Calculated properties

1. Pt3SeS3Te2 (P3m1), (0001) in-plane biaxial strain of +2.4%: r2SCAN+D3(BJ) electronic DOS in a window of about ±0.2 eV centered on the Fermi energy 0.382 states/eV per atom, strain-induced change in total energy 12.65 meV atom⁻¹, mean in-plane stress σ∥ (positive = tensile) 4.155 GPa
2. palmierite-type barium orthovanadate, under 12 GPa pressure: DFT-r2SCAN lattice parameter along the a axis 5.521 angstrom, length of lattice vector c 20.90 angstrom, volumetric mass density 5.795 g/cm^3, average nearest-neighbour interatomic distance 1.896 angstrom, longest Ba–neighbour distance in the first coordination sphere 2.817 angstrom, relative volume change -10.94 % [observed: Ba3V2O8 (R-3m) at ambient pressure: density = 5.14 g/cm³; Ba3V2O8 (R-3m) at ambient pressure: a = 5.781, c = 21.289 Å (powder X-ray diffraction)]
3. MgTe (magnesium telluride) (Cm): DFT-PBEsol low-frequency dielectric constant 8.0 [observed: MgTe (β, wurtzite, P63mc): static permittivity = 6.1]
4. Ba3CaTe4 (Cmmm): optB88-vdW harmonic mean of the directional hole effective masses 0.357 mₑ, Hill shear modulus 19.02 GPa, Hill-averaged Young's modulus 47.68 GPa, isotropic Poisson ratio (VRH) 0.254, longitudinal sound speed in the polycrystalline material 3.432 km/s
5. intermetallic Au2CuZn4 (R-3m): r2SCAN+SOC ΔHf -0.19 eV atom⁻¹
6. TiHf2NbC4 (Pmm2), on the lattice of TiTa2NbC4: DFT-r2SCAN theoretical band gap Eg 0.00 eV
7. intermetallic WPt3In2 (P4/mmm), using the WNi3In2 cell parameters: DFT-r2SCAN frequency of the lowest Γ-point optical mode (negative values denote imaginary frequencies) 82.42 1/cm
8. ZnCdHg2SeS2Te (Pm): N12 ΔHf -0.30 eV atom⁻¹